crystal & space group & system & method & remark & result & experiment \\
\hline
C54 TiGe₂ (1 0 0) surface & - & 3.7 Å thick film & DFT (PBEsol) & - & surface energy γ 1.65 J/m^2 & - \\
CaSb₂ (1 0 0) surface & Cmcm, #63 & 9.1 Å thick film & DFT (PBE) & - & density of states within about 0.2 eV of the Fermi energy 0.426 states/eV per atom & - \\
CuSnO₂ & P4mm, #99 & atomically thin sheet, 1L & PBE+D3(BJ) & - & energy of cleavage 0.35 J/m^2 & - \\
MgHfB₄ & Pmmm, #47 & neutral H at an interstitial site, 24-atom cell, μi = μi(pure element) & PW91 & doubtful: it includes the strain energy of another functional's geometry & ΔEf 1.11 eV & - \\
YAl₂N₃ & Pmmm, #47 & - & DFT (PBE) & - & atomic volume 10.9 A^3/atom & - \\
L12 Fe3Pd & Pm-3m & (111) surface, 4.3 Å film & WC & - & density of states within about 0.2 eV of the Fermi energy 1.407 states/eV per atom; DOS spin polarization near EF -67.57 %; largest on-site spin moment 2.882 μ_B & - \\
GeNi₂O₄ & Fd3̄m, #227 & - & DFT (PBEsol) & doubtful: it includes the strain energy of another functional's geometry & formation energy from the elements -1.19 eV atom⁻¹ & - \\
rock-salt SnSe & Fm-3m & (110) surface, 8.4 Å film & DFT (PBEsol) & - & ionization energy 4.54 eV & SnSe (orthorhombic (GeS-type, Pnma)): ionisation energy = 4.92 eV ((100) face, XPS secondary cut-off) \\